{"compound": "Cd2InGaAl2O8", "space_group": "Pm, monoclinic", "method": "DFT-PBE", "calculated E_gap [eV]": 0.95}
{"compound": "In4AlP4As", "space_group": "Imm2, orthorhombic", "method": "hybrid DFT (HSE06)", "calculated min. direct gap [eV]": 1.335}
{"compound": "AlB2As3", "space_group": "P-6m2, hexagonal", "method": "PBEsol+D3(BJ)", "remark": "doubtful: it includes the strain energy of another functional's geometry", "ΔHf [eV/atom]": 0.32}
{"compound": "cubic SrRuO3", "space_group": "Pm-3m", "measured": "SrRuO3 (phase not stated): band gap = 0 eV (metallic, no gap)", "method": "vdW-DF-cx", "remark": "not the ground state", "calculated E_gap [eV]": 0.00}
{"compound": "ThCu2", "space_group": "P6/mmm, hexagonal", "measured": "volume = 19.02 Å³/atom (diffraction)", "method": "DFT-PBEsol", "V/N [Å³/atom]": 18.6}
{"compound": "tetragonal perovskite PbTiO3", "measured": "highest zone-centre phonon = 794 cm⁻¹ (tetragonal, single crystal, A1(LO3) mode, Raman)", "method": "DFT (r2SCAN)", "remark": "without LO-TO splitting", "highest optical phonon frequency at Γ [cm-1]": 742}
{"compound": "A15 Mo3Si", "space_group": "Pm-3n, cubic", "measured": "band gap = 0 eV (a metal, no gap)", "method": "DFT-PBEsol", "calculated E_gap [eV]": 0.00}
{"compound": "SnGeSe2", "system": "sheet", "method": "PBEsol+SOC", "remark": "doubtful", "conduction band minimum below the vacuum level [eV]": 3.77}
{"compound": "LaMn2Li3", "space_group": "P6/mmm, hexagonal", "system": "ε_[1-100] = -2.4%, uniaxial", "method": "DFT-PBEsol", "average strain perpendicular to the loading direction [%]": 0.672}
{"compound": "RuCu2", "space_group": "Fm-3m", "method": "PET-OMat-S (machine-learned potential)", "ΔHf [eV/atom]": 0.91}
{"compound": "ReTiS2Se2", "space_group": "P3m1", "method": "DFT (LDA)", "near-Fermi-level density of states (DOS, window half-width ≈ 0.2 eV) [states/eV per atom]": 0.859, "spin polarization around the Fermi energy [%]": 33.50, "highest spin moment of any atom [μB]": 0.485}
{"compound": "Y2AlN3", "space_group": "C2/m, monoclinic", "method": "DFT-PBE", "remark": "doubtful", "electron effective mass m* [mₑ]": 0.26}
{"compound": "Fe2O3", "space_group": "R-3c, rhombohedral", "system": "ε_[11-20] = -1%, uniaxial", "measured": "unstrained Fe2O3 (R-3c): volume = 10.06 Å³/atom (diffraction)", "method": "CHGNet 0.3.0 (machine-learned potential)", "V/N [Å³/atom]": 10.6}
{"compound": "Sc2O3", "space_group": "R-3, rhombohedral", "measured": "Sc2O3 (Ia-3): volume = 11.96 Å³/atom (diffraction)", "method": "DFT-PBEsol", "V/N [Å³/atom]": 12.1}
{"compound": "wurtzite InN", "space_group": "P6_3mc, hexagonal", "measured": "C12 = 104 GPa (298 K); InN (P63mc): C11 = 225 GPa (film, grazing-incidence inelastic x-ray scattering), C13 = 108 GPa (film, grazing-incidence inelastic x-ray scattering), C33 = 265 GPa (film, grazing-incidence inelastic x-ray scattering)", "method": "GFN1-xTB (tight binding)", "arithmetic mean of the Voigt and Reuss shear moduli [GPa]": 28.56, "E_VRH [GPa]": 76.23, "C11 [GPa]": 118.7, "C12 [GPa]": 56.94, "C13 [GPa]": 52.31, "C33 [GPa]": 130.8}
{"compound": "SiGe", "space_group": "P1, triclinic", "system": "under 5 GPa", "measured": "Si0.5Ge0.5 (diamond-type random alloy, Fd-3m): highest zone-centre phonon = 490 cm⁻¹ (film, 300 K, Raman scattering)", "method": "Tersoff (force field)", "remark": "doubtful: it relaxed to a cell whose proportions differ from the given one's by over 8%; without LO-TO splitting", "highest optical phonon frequency at Γ [cm-1]": 573}